DFT results

Calculations on NdTbS₃ (Pnma, No. 62) with r2SCAN yield a G of 41 GPa and a Young modulus of 107 GPa.

Calculations on Sc4AsSe2 (Cmcm) with r2SCAN yield a G of 36 GPa and a Young modulus of 96 GPa.

Calculations on MgZr8 (I4/mmm) with r2SCAN yield a G of 34 GPa and a Young modulus of 89 GPa.

Calculations on half-Heusler NbRuSb (F4̄3m, No. 216) with r2SCAN yield a G of 73 GPa and a Young modulus of 194 GPa.

Calculations on Ra₄Al₂O₇ (P2₁/c, No. 14) with r2SCAN yield a G of 29 GPa and a Young modulus of 75 GPa.

With r2SCAN, we obtain for KAu₅ (P6/mmm, No. 191) a G of 31 GPa and a Young modulus of 83 GPa.

Calculations on Tm4BS3 (Cmmm) with r2SCAN yield a G of 70 GPa and a Young modulus of 169 GPa.

Calculations on SrAg₂SnS₄ (I222, No. 23) with r2SCAN yield a G of 15 GPa and a Young modulus of 41 GPa.

Calculations on L21 Pd₂MnAl with r2SCAN yield a G of 42 GPa and a Young modulus of 115 GPa.

With r2SCAN, we obtain for Y₂Ga₃Ge (Pmm2, No. 25) a G of 59 GPa.

Calculations on TiSi (Fm-3m) with r2SCAN yield a G of 28 GPa and a Young modulus of 78 GPa. Experimentally, TiSi (Pnma) has a Young's modulus of 264 GPa (polycrystal, nanoindentation at 50 mN).

With r2SCAN, we obtain for rutile ZnF₂ (P4₂/mnm, No. 136) a G of 38 GPa and a Young modulus of 102 GPa. As measured, it has a shear modulus of 39.33 GPa (rutile, 298 K, Hill average of single-crystal constants, ultrasonic pulse).

With r2SCAN, we obtain for SrPd₄As₂ (Cmmm, No. 65) a G of 29 GPa and a Young modulus of 79 GPa.

Calculations on Na3CoO3 (P-1) with r2SCAN yield a G of 29 GPa and a Young modulus of 73 GPa.

Calculations on clinopyroxene CaMnSi₂O₆ with r2SCAN+U yield a G of 57.9 GPa and a Young modulus of 147 GPa.

Calculations on YInS₃ (P2₁2₁2₁, No. 19) with r2SCAN yield a G of 27 GPa and a Young modulus of 72 GPa.